Calculated properties

[SevenNet-l3i5 (machine-learned potential)] rhombohedral PbGe₂Br₆ [R-3m], neutral bromine vacancy defect (site 1 of 3), supercell size: 36 atoms, reference: pure elements (remark: doubtful: it includes the strain energy of another functional's geometry): ΔEf = 2.21 eV
[PET-MAD-S 1.6+D3(BJ) (machine-learned potential)] monoclinic ScIn₂Al₂N₅ [Cm]: compression modulus = 167 GPa
[WC] tetragonal BeHg₃S₄ [I-42m]: mh* (harmonic average over directions) = 0.143 mₑ
[GGA-PBEsol] 211 MAX phase Ta₂AlC, scandium replacing tantalum, 1 of 16 replaced: average DOS within approximately ±0.4 eV of the Fermi level = 0.302 states/eV per atom
[r2SCAN+rVV10] α-RuI₃ [R-3], 2D sheet, 3 layers thick: WF = 5.55 eV
[HSEsol] monoclinic FeAsTe [P2₁/c]: calculated bandgap energy = 1.62 eV
[HSE06+D3(BJ)] orthorhombic VSe₂ [Cmce], 2D sheet, 4 layers thick (remark: doubtful): electron affinity (EA) = 5.41 eV
[HSE06] trigonal MgZn₂F₆ [P-31m], (10-10) face, 8.8 Å thin film: calculated minimum direct energy gap = 6.968 eV
[GGA-PBEsol] monoclinic VAlO₃ [P2₁/m] (remark: not the ground state): net magnetization = 0.40 Bohr magnetons per atom
[r²SCAN] AgInTe2 [I-42d], Mo substituting for In, 1 in 8: net magnetic moment of the simulation cell (spin only) = 1 μ_B, maximum atom-resolved spin moment = 0.836 μ_B
[GGA-PBEsol] hexagonal CaCuSb [P6₃/mmc], (11-20) face, 8.8 Å thin film: ionisation energy = 3.99 eV
[HSE06] orthorhombic YScIr [Pnma], (001) face, 4.3 Å thin film: WF = 2.75 eV
[r²SCAN] chalcopyrite CuGaS₂: unit cell dimension a = 5.321 Å, c = 10.50 Å; vs experimental value: a = 5.36 Å (298 K)
[r²SCAN] tetragonal HfNb₂Si₂ [P4/mbm], (101) face, 10.8 Å thin film: E_surf = 2.72 J/m2
[r²SCAN] trigonal Ti₂Pd₃In [P-3m1], gold replacing palladium (next to 1 In, 6 Pd and 7 Ti), 1 of 18 replaced: substitutional energy = 0.34 eV
[vdW-DF-cx] monoclinic Sb₄S₃Te₃ [P2/m], 2D sheet, 1 monolayer: electron affinity (EA) = 5.04 eV
[HSE06] tetragonal Y₂Ti₂O₅S₂ [I4/mmm], (101) face, 7.4 Å thin film: calculated minimum direct energy gap = 2.406 eV; vs experimental value: bulk Y2Ti2O5S2 (Ruddlesden-Popper type layered perovskite, tetragonal, I4/mmm): band gap = 1.9 eV (powder, UV-vis diffuse reflectance spectroscopy)
[r²SCAN] orthorhombic Cd₄HgSeTe₄ [Imm2], (100) face, 4.5 Å thin film: electron affinity (EA) = 3.48 eV
[GGA-PBEsol] trigonal Hf₂Ni₃CuAl₂ [P3m1], neutral aluminum vacancy defect (next to 6 Ni), 32 atoms/cell: average DOS within approximately ±0.4 eV of the Fermi level = 0.577 states/eV per atom
[rev-vdW-DF2] LuBiO4 [P2/c], (010) surface, 10.8 Å film (remark: doubtful: the cells may differ in a second way, such as a distortion that only some of them made, so their differences needn't come from the stated change): ionisation energy = 7.21 eV
[SOGGA11] monoclinic Ti₃VGe₄Si₄ [C2], neutral silicon-on-germanium antisite (next to 3 Ge, 2 Si, 2 Ti and 3 V), 36 atoms/cell: average DOS within approximately ±0.4 eV of the Fermi level = 0.362 states/eV per atom
[PBEsol+D3(BJ)] orthorhombic SrO₂ [Immm], (001) face, 9.7 Å thin film (remark: doubtful: it includes the strain energy of another functional's geometry): E_surf = 0.93 J/m2
[GGA-PBEsol] rhombohedral NiCu₂Sn₄ [R-3m]: calculated bandgap energy = 0.00 eV
[HISS+SOC] rhombohedral Ba₂AuP [R3m], (11-20) face, 6.8 Å thin film: electron affinity (EA) = 2.20 eV
[r²SCAN] rhombohedral Mg₂Zn₅STe₆ [R3m], neutral sulfur-on-tellurium antisite (site 1 of 6), 42 atoms/cell: calculated widest band gap in the vicinity of the Fermi level = 0.876 eV, calculated HOMO-LUMO energy gap ΔEHL = 0.876 eV
[r²SCAN] rhombohedral ZnReF₆ [R-3], (11-20) face, 10.3 Å thin film: avg. NN distance rNN = 1.936 Å, z_max − z_min of the slab's atomic positions = 9.451 Å, smallest interatomic separation = 1.896 Å
[r²SCAN] Rb3PoH [R-3m], neutral Rb interstitial, 35-atom cell (remark: doubtful: the moment doesn't fit the electron count, so bands are partly filled on this k-mesh): net magnetic moment of the simulation cell (spin only) = 0.750 μ_B, maximum atom-resolved spin moment = 0.101 μ_B
[r²SCAN] monoclinic Ba₄Sr₂Ca₃ [C2/m], (001) face, 9.9 Å thin film: E_surf = 0.36 J/m2
[r²SCAN] rhombohedral Cd₄Zn₃SeTe₆ [R3m], bismuth replacing tellurium (site 3 of 6), 1 of 18 replaced: unit cell dimension a = 4.443 Å, c = 77.30 Å, average distance from the impurity site to the 4 nearest atoms = 2.779 Å, ΔV/V (per-atom volumes) = 0.214 %
[PET-OMAD-S (machine-learned potential)] hexagonal La₂PdSb₂ [P6₃mc], neutral interstitial palladium, supercell size: 40 atoms, reference: pure elements: ΔEf = -1.42 eV
[HSE06] orthorhombic RuN₂ [Pnnm], indium replacing ruthenium, 1 of 8 replaced: substitutional energy = 1.02 eV
[OFR2] monoclinic RbKSb₂S₄ [C2], neutral rubidium vacancy defect, supercell size: 32 atoms, reference: pure elements (remark: doubtful: it includes the strain energy of another functional's geometry): ΔEf = 3.45 eV